Simulation summary

1. Ga2SeTe2 (Cc), P substituting for Se, 1 in 6: DD-r²SCANH computed width of the largest electronic gap close to E_F 1.356 eV, computed HOMO-LUMO energy gap ΔE_HL 1.356 eV, net magnetic moment of the simulation cell (spin only) 1 Bohr magnetons, largest local spin magnetic moment μ_spin 0.466 Bohr magnetons [measured: undoped Ga2SeTe2 (defect zincblende with ordered vacancy planes, F-43m): band gap = 1.22 eV (optical transmission and reflectance)]